First-principles data

Formula, Symmetry, System, Theory, Remark, Result, measured
beryllium cadmium oxide (Be3CdO4), I-42m, -, MACE-MPA-0 (machine-learned potential), -, energy of formation -2.23 eV per atom, -
thallium aluminum arsenide (TlAlAs2), P4/mmm, 4.5 GPa, revPBE, -, mean Fermi velocity 8.676 10⁵ m/s, -
ordered Sn0.1Si0.4Ge0.5, I-4, -0.8% strain applied along the [001] axis, DFT-PBEsol, -, computed smallest direct gap 1.097 eV, -
NaCl-type yttrium monosulfide, -, -, DFT-PBEsol, -, density of states within about 0.2 eV of the Fermi level 0.442 states/eV per atom; mean Fermi velocity 8.956 10⁵ m/s; shear modulus (Hill average) 47.34 GPa; Young's modulus (Hill average) 123.3 GPa; elastic constant C11 256.9 GPa; elastic constant C12 27.35 GPa, "shear modulus 48.9 GPa (from the elastic constants, on a single crystal), Young's modulus 125.5 GPa (single crystal, isotropic average of ultrasonic single-crystal elastic constants), C11 250 GPa, C12 20 GPa"
cobalt iron nitride (CoFeN2), P-4m2, (001)-plane biaxial strain: +2.4%, DFT-PBE, -, "density of states within about 0.2 eV of the Fermi level 0.673 states/eV per atom; mean Fermi velocity 3.283 10⁵ m/s; energy relative to the unstrained cell 9.403 meV/atom; mean in-plane stress, positive in tension 6.172 GPa", -
alpha-zirconium, P6_3/mmc, -, DFT-PBEsol, -, density of states within about 0.2 eV of the Fermi level 1.010 states/eV per atom, -
ordered NbSe0.5S0.5, P-6m2, in the V2SeS lattice, PBEsol+SOC, -, computed band gap 0.00 eV, -
In2SeS, -, "sheet, +4% uniaxial strain in its plane, at right angles to a shortest lattice vector", DFT-PBEsol, -, ionization potential 6.07 eV, -
PbCdSTe, P4/mmm, at 2 GPa, DFT-PBE, -, density of states within about 0.2 eV of the Fermi level 0.145 states/eV per atom, -
rock-salt niobium carbide, -, -, DFT (LDA), -, volume 10.9 Å³ per atom, volume 11.16 Å³/atom (diffraction)
CeZr intermetallic, R-3m, -, PET-OMat-S (machine-learned potential), -, shear modulus (Hill average) 16.96 GPa; Young's modulus (Hill average) 46.18 GPa; elastic constant C11 103.2 GPa; elastic constant C12 33.53 GPa; elastic constant C13 32.91 GPa; elastic constant C33 95.21 GPa, -
rock-salt KCl, Fm-3m, -, HSE06@PBE, -, computed band gap 6.48 eV, band gap 8.5 eV (NaCl type)
rhombohedral perovskite lanthanum gallate, -, -, DFT-PBE, doubtful, hole mass (harmonic mean over directions) 1.374 m_e, -
ordered WSe1.5S0.5, -, sheet, HSE06@PBE, doubtful, ionization potential 5.24 eV, -
Cs2ZrCl6, Fm-3m, -, DFT-PBE, -, computed smallest direct gap 3.710 eV, "Cs2ZrCl6 (Fm-3m): optical gap 4.77 eV (nanostructure, UV-visible absorption onset)"
lanthanum platinum silicide (LaPt2Si), R-3m, -, optB86b-vdW, -, computed band gap 0.00 eV, -
In3PAsSb, Cm, -1.2% biaxial strain in the (100) plane, SevenNet-l3i5 (machine-learned potential), -, volume 30.2 Å³ per atom, -
scandium nitride, Fm-3m, in the InN lattice, r2SCAN+rVV10, -, computed smallest direct gap 1.418 eV, "unstrained ScN (rock-salt, Fm-3m): smallest direct gap 2.1 eV"
iridium ruthenium nickel germanide (IrRu2NiGe2), P-4m2, -, DFT-PBE, -, volume 14.2 Å³ per atom, -
AlB2As3, P-6m2, 6 GPa, PBE+D3(BJ), -, density of states within about 0.4 eV of the Fermi level 0.261 states/eV per atom, -
ordered Mg0.5Zn0.5O, Cm, 3 GPa, DFT-PBEsol, without LO-TO splitting, top optical phonon 563 cm⁻¹, -
Hf2Si4C5, R-3m, on the lattice of Ta2Si4C5, rev-vdW-DF2, -, density of states within about 0.4 eV of the Fermi level 0.189 states/eV per atom, -
Cs4MnAs2Cl12, R-3m, +1.5% uniaxial strain along [1-100], DFT-PBE, -, net moment 0.26 μB per atom, -
FePtAs, P-62m, -2.4% biaxial strain in the (0001) plane, DFT-PBE, -, net moment 0.88 μB per atom, -
ordered MoSe1.5Te0.5, P3m1, -, GW (G0W0 from PBE), doubtful, computed smallest direct gap 1.450 eV, "MoSe1.5Te0.5 (alloy, P63/mmc): optical gap 1.42 eV (1 layer, photoluminescence peak)"
calcium zinc molybdenum oxide (Ca2ZnMoO6), I4/m, in the Sr2ZnMoO6 lattice, DFT-PBEsol, without LO-TO splitting, top optical phonon 759 cm⁻¹, -
NaTiNBr, R3m, +1% biaxial strain in the (11-20) plane, DFT-PBEsol, -, strain normal to the (11-20) plane -0.399 %, -
Fe2AsCl, -, sheet, DFT-PBE, doubtful, work function 5.23 eV, -
GdAuIn intermetallic, P-62m, under +4.5% shear between [11-20] and [0001], DFT-PBE, -, net moment 2.38 μB per atom, -
Ni4N, P-43m, -, DFT-r2SCAN, -, density of states within about 0.2 eV of the Fermi level 0.852 states/eV per atom, -
In3GaAl2P6, P3m1, +3.38% shear strain between [11-20] and [0001], HSE06@PBE, -, computed band gap 1.59 eV, -
magnesium vanadium nitride (Mg4VN4), P-43m, -, WC, -, net moment 0.11 μB per atom, -